{"formula": "CdN2", "sg": "#191", "xc": "DFT-PBEsol", "heat of formation [eV per atom]": 0.17}
{"formula": "Al2BP2As", "sg": "#156", "case": "+1% (0001) biaxial strain", "xc": "DFT-HSE06", "calculated VBM–CBM gap [eV]": 1.84}
{"formula": "NbRuRhCu", "sg": "Pmmm", "case": "on the lattice of NbRuNiCu", "xc": "SCAN", "N(E) within ~0.2 eV of E_F [states/eV per atom]": 0.842, "Fermi-surface average of v_F [10⁵ m/s]": 2.940}
{"formula": "ZrCo2P2", "sg": "#164", "case": "uniaxial strain ∥ [11-20]: +1%", "xc": "DFT-r2SCAN", "remark": "without LO-TO splitting", "highest Γ-point phonon frequency [cm⁻¹]": 403}
{"formula": "Cs3SeO4H", "sg": "#215", "xc": "DFT (LDA)", "V/N [Å^3/atom]": 23.2}
{"formula": "VIr", "sg": "C2/m", "xc": "DFT-HSE06", "V/N [Å^3/atom]": 13.4, "measured": "VIr (P4/mmm): volume = 14.00 Å³/atom (diffraction)"}
{"formula": "quartz (SiO2)", "sg": "#154", "xc": "DFT-r2SCAN", "a-axis length [angstrom]": 4.925, "unit cell dimension c [angstrom]": 5.423, "crystal density [g/cm3]": 2.627, "mean NN distance [angstrom]": 1.612, "mean Si–neighbor distance (4 nearest neighbors) [angstrom]": 1.615, "measured": "a = 4.913, c = 5.404 Å (quartz (low, below 573 C)), density = 2.6 g/cm³ (quartz, 293 K)"}
{"formula": "B6Sb5P", "sg": "#157", "xc": "PET-OMAD-S (machine-learned potential)", "V/N [Å^3/atom]": 16.5}
{"formula": "Sc2ZrIn", "sg": "#123", "xc": "DFT-r2SCAN", "V/N [Å^3/atom]": 23.1}
{"formula": "CaCd2ZnTe4", "sg": "#160", "xc": "r2SCAN+D4", "hole eff. mass (directional harmonic avg.) [m_e]": 0.439}
{"formula": "MgCdGe2As4", "sg": "I-4", "xc": "DFT-HSE06", "calculated VBM–CBM gap [eV]": 1.04}
{"formula": "Sc6NiPd2Zn3", "sg": "Cmmm", "xc": "DFT-HSE06", "polycrystalline P-wave velocity [km s⁻¹]": 5.356, "shear sound speed (polycrystalline) [km s⁻¹]": 3.015, "Debye temperature (elastic) [K]": 380.5}
{"formula": "clausthalite (PbSe)", "xc": "DFT-r2SCAN", "V/N [Å^3/atom]": 29.5, "measured": "volume = 28.45 Å³/atom (120 K, diffraction)"}
{"formula": "CrAu2Pd", "sg": "#123", "xc": "r2SCAN+rVV10", "magnetic moment per atom [Bohr magnetons per atom]": 1.06}
{"formula": "ScBr2Cl", "sg": "C2/m", "xc": "rVV10", "remark": "doubtful", "conduction-band effective mass [m_e]": 1.49}
{"formula": "CuNiO2", "sg": "#12", "case": "+1% (001) biaxial strain", "xc": "PET-OMat-S (machine-learned potential)", "E(ε) − E(0) [meV per atom]": 1.573, "average in-plane stress (tensile positive) [GPa]": 2.524}